Within r2SCAN, Hf3CS2 [P63/mmc] is found to have a shear modulus of 123 GPa and a Young's modulus of 299 GPa. orthorhombic Ti3Bi6O14Te [Pnc2] was studied in r2SCAN, where its net moment equals 0.00 μB per atom. tetragonal RbTeO3 [I4mm] was studied in r2SCAN, where its bulk modulus equals 57 GPa. CaTaN2 [R-3m] was studied in r2SCAN with the coupling to phonons, where its Sommerfeld coefficient γ in r2SCAN equals 6.34 mJ/(mol K²). Within r2SCAN+rVV10, monoclinic PbSeO3 [P21/m] is found to have a bulk modulus of 56 GPa. rhombohedral PtZnO3 [R-3] (temperature: 300) was studied in Boltzmann equation in PET-MAD, on a structure that the potential relaxed and DFT didn't, where its mean lattice thermal conductivity at 300 K by the Boltzmann equation in a learned potential equals 10.17 W/(m K), its lattice thermal conductivity in its best direction at 300 K by the Boltzmann equation in a learned potential equals 12.15 W/(m K), its lattice thermal conductivity in its worst direction at 300 K by the Boltzmann equation in a learned potential equals 6.23 W/(m K), its ratio of the best direction's lattice thermal conductivity to the worst's at 300 K by the Boltzmann equation in a learned potential equals 1.95, its mean lattice thermal conductivity with one isotope of each element at 300 K by the Boltzmann equation in a learned potential equals 10.30 W/(m K) and its mean width of the phonons, as a share of their frequency, at 300 K by the Boltzmann equation in a learned potential equals 1.15 %. Ag6Ge4Si6P12S [I-43m] was studied in r2SCAN, where its density equals 4.39 g/cm³, its energy above competing phases equals 37 meV/atom and its cohesive energy equals 3.74 eV/atom. In experiments on Li2O2 (P63/mmc), the optical gap is 3.0 eV (powder, 295 K, UV/Vis diffuse reflectance). Within r2SCAN, Li2O2 [P21/c] is found to have a calculated least direct gap of 4.21 eV. tetragonal ScHgTe [P4/nmm] was studied in r2SCAN, where its volume equals 24.8 Å³ per atom. hexagonal SnIr2LiGe2 [P63/mmc] was studied in a learned potential, on a structure that the potential relaxed and DFT didn't, where its volume by a learned potential, on a structure that it relaxed and DFT didn't equals 15.53 Å³ per atom, its formation energy by a learned potential, on a structure that it relaxed and DFT didn't equals -0.375 eV per atom and its energy above rivals by a learned potential, on a structure that it relaxed and DFT didn't equals 14 meV per atom. cubic Ag3La3Sb4 [I-43d] was studied in a learned potential, Reuss's bound at 300 K, on a structure that the potential relaxed and DFT didn't, where its Reuss bulk modulus at 300 K by a learned potential equals 73.4 GPa. Within DD-r2SCANH, tetragonal LuErH2O2 [P-4m2] (remark: 4f levels left out) is found to have an excess of the least direct gap over the band gap by DD-r2SCANH of 0.47 eV. Within r2SCAN, the (105) surface of Rb2GaAlSn4 [I-42d] (remark: may be polar) is found to have a surface energy of 0.45 J/m². cubic Tl2GaSnAs3O12 [P213] was studied in HSE06, where its calculated band gap equals 4.12 eV. Within r2SCAN, hexagonal Ru3LaB2 [P6/mmm] is found to have a density of 9.46 g/cm³, an energy above competing phases of 50 meV/atom, a cohesive energy of 6.31 eV/atom and a states at Fermi level of 0.62 per eV per atom. Within Boltzmann equation in r2SCAN, tetragonal TaCoO4 [P-421m] (temperature: 300) is found to have a mean lattice thermal conductivity at 300 K by the Boltzmann equation in r2SCAN of 18.35 W/(m K), a lattice thermal conductivity in its worst direction at 300 K by the Boltzmann equation in r2SCAN of 17.05 W/(m K), a ratio of the best direction's lattice thermal conductivity to the worst's at 300 K by the Boltzmann equation in r2SCAN of 1.11, a mean width of the phonons, as a share of their frequency, at 300 K by the Boltzmann equation in r2SCAN of 0.82 % and a share of the lattice thermal conductivity that is tunnelling between modes at 300 K by the Boltzmann equation in r2SCAN of 1.08 %.